alpha-BiTaO$_4$ was studied in r2SCANh, where its calculated VBM–CBM gap equals 4.37 eV. As measured, BiTaO4 (P-1) has a band gap of 3.06 eV (powder, UV-vis diffuse reflectance).

Ba$_3$SrNb$_2$O$_9$ (P6$_3$/mmc, #194) was studied in hybrid DFT (HSE06), where its calculated VBM–CBM gap equals 4.97 eV.

Within DFT (r2SCAN), ordered TaGa$_{0.5}$Al$_{0.5}$ (P6$_3$/mmc, #194) (treated as non-magnetic) is found to have a calculated VBM–CBM gap of 0.00 eV.

Within an optimally tuned hybrid, rhombohedral Al$_4$C$_3$ is found to have a calculated VBM–CBM gap of 2.37 eV. As measured, it has a band gap of 2.0 eV (approximate value).

Li$_{32}$Ta$_{31}$NbO$_{64}$ (P$\bar{6}$m2, #187) was studied in DFT (r2SCAN), where its calculated VBM–CBM gap equals 2.11 eV.

RbMoSbO6 (Ima2) was studied in hybrid DFT (HSE06), where its calculated VBM–CBM gap equals 4.00 eV.

Sc$_2$HfO$_5$ (Pnma, #62) was studied in hybrid DFT (HSE06), where its calculated VBM–CBM gap equals 5.02 eV.

Within DFT (r2SCAN), Ga$_2$GeO$_5$ (Pnma, #62) is found to have a calculated VBM–CBM gap of 3.23 eV.